InSnSb (P3m1) / r2SCAN / bulk modulus 38 GPa
AuSeO3 (P-1, no. 2) / r2SCAN+D3(BJ) / bulk modulus 26 GPa
L12 titanium trialuminide (Pm-3m, no. 221) / r2SCAN / bulk modulus 116 GPa [experiment: TiAl3 (I4/mmm): bulk modulus = 97 GPa (ultrasonic pulse echo)]
Mg2Pd3Zn (P4/mmm, no. 123) / HSE12 / bulk modulus 111 GPa